Simulation summary

Q: What does r2SCAN give for the (110) surface plane of Ti-Zn-Sn compound TiZn₂Sn [P4/mmm]?
A: The surface energy is 1.04 J/m2.

Q: What does r2SCAN+rVV10 give for elemental bismuth [C2/m]?
A: The volume is 33.2 Å³/atom.
As measured, Bi (R-3m) has a volume of 34.99 Å³/atom (4 K, diffraction).